First-principles data

Compound, Symmetry, Case, Functional, Remark, Result, measured
Ag5PS4Cl2, Amm2, -, r²SCAN, -, lowest optical-branch frequency at the BZ center (negative for an imaginary mode) 21.52 1/cm; average ε∞ 5.710; direction-averaged n(0) 2.389, -
VW4Si10, I4/mmm, at 4 GPa, GGA-PBE, -, cell volume per atom 13.2 Å³ per atom, -
Ga5AlN6, P3m1, -1.5% biaxial strain in the (0001) plane, GFN1-xTB (tight binding), -, energy relative to the unstrained structure 3.971 meV per atom; mean in-plane normal stress in the tension-positive convention -3.380 GPa, -
Cu2SeP, R-3m, -, GGA-PBE, -, enthalpy of formation 0.06 eV per atom, -
Be2ZnF6, C222, -, GGA-PBEsol, -, cell volume per atom 15.0 Å³ per atom, -
ScGe2SbTe5, P3m1, -, r2SCAN0, -, computed bandgap energy 1.23 eV, -
Ga2S2Se, P-3m1, at 1.5 GPa, GGA-PBE, -, density of states N(E) averaged over approximately EF ± 0.2 eV 0.442 states/eV per atom, -
InGa6YN8, P-42m, -, GFN1-xTB (tight binding), -, bulk modulus B 95 GPa, -
CdZn4Se5, R3m, "-1.5% biaxial strain in the (0001) plane, other dimensions held", GGA-PBEsol, -, hole effective mass (harmonic mean over directions) 0.293 mₑ; energy relative to the unstrained structure 5.359 meV per atom; mean in-plane normal stress in the tension-positive convention -2.285 GPa, -
GeTiO3, Pm-3m, at 3 GPa, MACE-MPA-0 (machine-learned potential), -, cell volume per atom 11.6 Å³ per atom, -
γ-gallium selenide, -, -, DFT-LDA, -, computed minimum direct energy gap 0.534 eV, band gap = 2.0 eV
ordered CuCl0.5I0.5, P3m1, -, GFN1-xTB (tight binding), -, hole effective mass (harmonic mean over directions) 1.160 mₑ; Hill shear modulus 14.76 GPa; VRH Young's modulus 40.53 GPa; single-crystal elastic constant C11 75.85 GPa; single-crystal elastic constant C12 42.83 GPa, -
Sr2NbRuO6, P4/mbm, -, SevenNet-0 (machine-learned potential), -, maximum zone-centre phonon frequency ω_max of the modelled cell 703.9 1/cm; relative energy vs. I4/m ordering 17.75 meV per atom, -
SrPbSn2O6, I-42m, -, GGA-PBE, -, hole effective mass (harmonic mean over directions) 1.529 mₑ, -
NaLiB2O4, I-4, at 4.5 GPa, GGA-PBE, -, a-axis lattice constant 4.443 Å; unit-cell parameter c 19.19 Å; ρ 3.039 g cm⁻³; avg. NN distance rNN 1.644 Å; shortest Na–neighbor distance in the first coordination shell 2.160 Å; largest Na–ligand distance in the first coordination shell 2.183 Å, -
Al3As2Sb, P3m1, -, PET-OMat-S (machine-learned potential), without LO-TO splitting, highest-frequency Γ mode without LO–TO splitting 356 1/cm, -